First-principles data

r²SCAN+D3(BJ) gives F6NO2Pt (space group Cmmm) a formation energy of -1.04 eV atom⁻¹.

optPBE-vdW predicts that Pb3STe4Zn2 (space group R3m) (at 1.5 GPa) has a calculated band gap of 0.00 eV.

TASK predicts that AgGeInS4 (space group I-4) has a conduction-band effective mass of 0.34 mₑ.

HISS predicts that AlCr (space group Fd-3m) (-1.5% biaxial strain in the (110) plane) has a calculated band gap of 0.69 eV.

HSE gives As2Ca2Cl2OTi2 (space group I4/mmm) (+1.5% biaxial strain in the (001) plane, other dimensions held) a largest atomic spin magnetic moment of 0.890 Bohr magnetons.

PET-OMat-S (machine-learned potential) gives CrS2Sr (space group P4/nmm) a softest optical mode frequency at q = 0 (negative if unstable) of 54.50 cm^-1.

r²SCAN gives Ba2IrSe6Sr (space group Fm-3m) a volume of 30.0 Å3/atom.

PET-MAD-S 1.6 (machine-learned potential) predicts that ordered Ta0.75Nb0.25Ru (space group I4/mmm) (+0.8% uniaxial strain along [110]) has a volume of 15.9 Å3/atom.

SCAN gives Nb2MoWS10 (space group P-4m2) (remark: doubtful) a near-Fermi-level density of states (DOS, window half-width ≈ 0.4 eV) of 0.368 states/eV per atom.

LDA predicts that Ni3Pb4Pt2 (space group P3m1) has a volume of 18.2 Å3/atom.

GGA-PBEsol predicts that lanthanum lutetium oxide (space group P3m1) (+1.5% uniaxial strain along [11-20]) has a softest optical mode frequency at q = 0 (negative if unstable) of 99.00 cm^-1, an average ε_∞ of 4.776 and a direction-averaged n(0) of 2.185.

GGA-PBEsol gives CuMnRbTe2 (space group I-4m2) (+2.4% uniaxial strain along [001]) a net spin moment of 1.00 Bohr magnetons per atom.

rev-vdW-DF2 predicts that Sn3S4Te2 (space group P3m1) (+2% biaxial strain in the (0001) plane) has a near-Fermi-level density of states (DOS, window half-width ≈ 0.2 eV) of 0.312 states/eV per atom, a strain energy per atom of 6.161 meV/atom and a mean in-plane stress σ_∥ (positive = tensile) of 1.804 GPa.

optB86b-vdW gives Sc4Ag2ZnAl (space group R-3m) a near-Fermi-level density of states (DOS, window half-width ≈ 0.2 eV) of 0.954 states/eV per atom.

GGA-PBEsol predicts that Br2I4NbTl2 (space group I4/mmm) (remark: without LO-TO splitting) has a highest optical phonon frequency at Γ of 264 cm^-1.

r²SCAN+rVV10 gives tin carbide (space group Imm2) (remark: doubtful: it relaxed to a cell whose proportions differ from the given one's by over 8%) a near-Fermi-level density of states (DOS, window half-width ≈ 0.2 eV) of 0.286 states/eV per atom.

r²SCAN predicts that Cs3O4Tc (space group I-42m) has a volume of 24.2 Å3/atom.

SevenNet-0 (machine-learned potential) predicts that Ge2Pb3Sn (space group I-4m2) has a volume of 35.5 Å3/atom.

rMS-RPBEl gives Nb4Co3Ni3Al2 (space group Pm) (remark: doubtful: it includes the strain energy of another functional's geometry) a formation energy of -0.33 eV atom⁻¹.

PBEsol+SOC predicts that MgTa2S4 (space group Imm2) (at 4 GPa) (remark: doubtful: the gap is so narrow that the bands may be crossed or inverted) has a calculated minimum vertical band gap of 0.223 eV.

GGA-PBEsol gives tantalum pentoxide (space group Pmma) a volume of 12.4 Å3/atom. Experimentally, Ta2O5 (Pmmm) has a volume of 12.73 Å³/atom (diffraction).

GGA-PBEsol predicts that Ni3RuY4 (space group I4/mmm) (+0.75% biaxial strain in the (001) plane) has a near-Fermi-level density of states (DOS, window half-width ≈ 0.4 eV) of 0.616 states/eV per atom, a strain energy per atom of 0.965 meV/atom and a mean in-plane stress σ_∥ (positive = tensile) of 1.236 GPa.

GGA-PBEsol predicts that CCa2Ni6Sn (space group R-3m) (-1.2% biaxial strain in the (0001) plane) has a strain energy per atom of 2.352 meV/atom and a mean in-plane stress σ_∥ (positive = tensile) of -2.216 GPa.

SevenNet-0 (machine-learned potential) predicts that AlB4NSb4 (space group R3m) (at 5 GPa) (remark: doubtful: it relaxed to a cell whose proportions differ from the given one's by over 8%) has a volume of 16.8 Å3/atom.

PBEsol+DMFT gives Pt2Se3Te3Ti (space group P31m) (+2.4% biaxial strain in the (0001) plane) a largest long-lived d-shell local moment in the paramagnetic state of 0.040 Bohr magnetons, a largest instantaneous d-electron local moment of 1.494 Bohr magnetons and a quasiparticle mass enhancement 1/Z of 1.047.

HISS gives gamma-molybdenum monocarbide (+0.75% biaxial strain in the (0001) plane) a calculated band gap of 0.00 eV. Experimentally, unstrained MoC (phase not stated) has a band gap of 0 eV (a metal, no gap).

r²SCAN+rVV10 gives Ir2W (space group C2/m) (on the lattice of WCo2) a near-Fermi-level density of states (DOS, window half-width ≈ 0.2 eV) of 0.572 states/eV per atom.

SCAN predicts that BP3Ta8 (space group P422) (remark: doubtful: it includes the strain energy of another functional's geometry) has a formation energy of -0.63 eV atom⁻¹.

evGW@r²SCAN predicts that ordered In0.5Ga0.5S0.5Se0.5 (space group R3m) (-1.6% biaxial strain in the (0001) plane) has a calculated minimum vertical band gap of 2.268 eV.

r²SCAN+SOC gives CuNi3Pd2 (space group P-3m1) (at 3 GPa) a near-Fermi-level density of states (DOS, window half-width ≈ 0.2 eV) of 0.727 states/eV per atom, a largest atomic spin magnetic moment of 0.973 Bohr magnetons and a max. abs. orbital moment on a single atom of 0.063 Bohr magnetons.

SOGGA predicts that PuPt2 (space group Fd-3m) has a calculated band gap of 0.00 eV. In the lab, PuPt2 (Fd-3m) shows a band gap of 0 eV (MgCu2 type, metallic, no gap).

GGA-PBEsol gives Cr2GeMnS6 (space group R3) (R3 order with 38% unlike pairs) a volume of 16.1 Å3/atom.